First-principles data

| crystal | space group | case | functional | mean atomic volume [Å3/atom] | measured |
|---|---|---|---|---|---|
| sodium peroxide (NaO) | #71 | -1.2% equibiaxial strain in (010) | PET-MAD-S 1.6+D3(BJ) (machine-learned potential) | 12.3 | unstrained NaO (P-62m): volume 12.48 Å³/atom (diffraction) |